Simulation summary

crystal  space group  system  theory  remark  result  experimental value
TaGe2  P3212, #153  silicon substitutional on germanium, substitution level 1/18  DFT-HSE06  -  electronic density of states near the Fermi level (within about 0.4 eV) 0.266 states/eV per atom  -
(010) W3Mo2 surface  Fmmm, #69  film 8.9 angstroms in thickness  SevenNet-l3i5 (machine-learned potential)  -  surface energy γ 2.9 J m-2  -
(11-20) MgCd2HgTe4 surface  R3m, #160  film 6.9 angstroms in thickness  r2SCAN+D3(BJ)-ATM  doubtful: it includes the strain energy of another functional's geometry  surface energy γ 0.4 J m-2  -
Hf4SnC2As  P-6m2, #187  neutral missing arsenic atom, 32-atom supercell, referenced to the pure elements  DFT-PBEsol  -  formation energy E_f 2.7 eV  -
Ag2SbAlTe4  I-4, #82  zinc substitutional on silver (site 2 of 2), substitution level 1/10  DFT-r2SCAN  -  substitutional energy 0.1 eV  -
RbGaPH  P3m1, #156  -  MS1  doubtful  hole effective mass (harmonic mean over directions) 0.332 mₑ  -
Pb3TiSn2O9  P3m1  In substituting for Pb (site 3 of 3), 1 in 6  DFT-PBEsol  doubtful  net μ_spin per cell 0.440 Bohr magnetons; highest spin moment of any atom 0.180 Bohr magnetons  -
Sc4Al3N7  C2/m  Ge substituting for Al (site 1 of 2), 1 in 9  DFT-PBEsol  -  substitutional energy 3.3 eV  -
Ir4CoAl5  P4/mmm  (110) surface, 8.4 Å film  HSE12s  -  electronic density of states near the Fermi level (within about 0.2 eV) 0.273 states/eV per atom; degree of spin polarisation around EF 15.23 %  -
TaV3Ga2C2  P3m1, #156  iron substitutional on vanadium (site 1 of 3), 16.7% Fe doping  LAK  doubtful  net μ_spin per cell 2.8 Bohr magnetons  -
(010) SiC surface  Amm2, #38  film 6.3 angstroms in thickness  DFT-r2SCAN  -  mean nearest-neighbor separation 1.773 Å; distance between the top and bottom atomic planes of the slab 5.691 Å; minimum interatomic distance 1.544 Å  -
chalcopyrite CuAlSe2  I-42d, #122  scandium substitutional on copper, substitution level 1/8  MACE-MPA-0 (machine-learned potential)  -  substitutional energy -0.7 eV  -
Ba2La2ZnW2O12  R-3, #148  neutral tungsten self-interstitial, 38-atom simulation cell  DFT-HSE06  -  calculated maximum gap around the Fermi energy 1.614 eV; calculated energy separation between the highest filled and lowest empty states 0.533 eV; net μ_spin per cell 2 Bohr magnetons; highest spin moment of any atom 1.162 Bohr magnetons  undoped Ba2La2ZnW2O12 (R-3): band gap 3.75 eV (powder, diffuse reflectance)
Cd3Zn3Se5Te  P3m1  Ga substituting for Zn (site 2 of 3), 1 in 12  r2SCAN+D3(BJ)-ATM  doubtful: the moment doesn't fit the electron count, so bands are partly filled on this k-mesh  calculated maximum gap around the Fermi energy 0.412 eV; calculated energy separation between the highest filled and lowest empty states 0.000 eV  -
Zn6SSe5  R3, #146  gallium substitutional on zinc (site 4 of 4), substitution level 1/24  DD-RSH-CAM  doubtful  net μ_spin per cell 1 Bohr magnetons  -
(10-10) BaNiGa2 surface  R-3m, #166  film 3.6 angstroms in thickness  WC  doubtful: it includes the strain energy of another functional's geometry  surface energy γ 1.2 J m-2  -
(11-20) InGa4P4As surface  R3m, #160  film 5.9 angstroms in thickness  DFT-PBEsol  -  conduction band minimum below the vacuum level 4.9 eV  -
Y2PtSi  P21/m, #11  -  r2SCAN+SOC  -  electronic density of states near the Fermi level (within about 0.2 eV) 0.327 states/eV per atom  -
(100) Co4Ni5 surface  I4/mmm, #139  film 11.0 angstroms in thickness  DFT-PBEsol  -  electron work function 4.7 eV  -
Cd2SSe  Pm, #6  neutral missing selenium atom (site 2 of 3), 24-atom supercell, referenced to the pure elements  DFT-HSE06  doubtful: it includes the strain energy of another functional's geometry  formation energy E_f 3.0 eV  -
LiCrP2O7  P21, #4  neutral missing oxygen atom (site 1 of 7), 44-atom supercell, referenced to the pure elements  DFT-PBEsol  -  formation energy E_f 4.3 eV  -
(100) BeZn4S5 surface  I-4m2, #119  film 7.4 angstroms in thickness  mBEEF  -  conduction band minimum below the vacuum level 3.1 eV  -
RbPtO6I  P312  -  DFT-PBEsol  without LO-TO splitting  highest phonon wavenumber at q = 0 (without LO–TO splitting) 645 1/cm  -
δ-Pd2Al3  P-3m1  (11-20) surface, 6.3 Å film  optB88-vdW  doubtful: it includes the strain energy of another functional's geometry  surface energy γ 1.4 J m-2  -